DFT results

HSE12 predicts that C15 NbCo₂ has a DOS within ~0.2 eV of EF of 0.654 states/eV per atom, a Voigt–Reuss–Hill shear modulus of 97.37 GPa, a modulus of elasticity (Hill average) of 258.4 GPa, an elastic stiffness c11 of 392.5 GPa, an elastic stiffness c12 of 177.2 GPa and an elastic stiffness c44 of 91.08 GPa. As measured, NbCo2 (Fd-3m) has a Young's modulus of 290 GPa (nanoindentation). DFT (PBEsol) predicts that EuSe2 (P4/nmm) (on the lattice of LaSe2) has a DOS within ~0.2 eV of EF of 1.770 states/eV per atom, a spin polarization near the Fermi level of 87.30 % and a largest local magnetic moment (spin contribution) of 6.342 μB.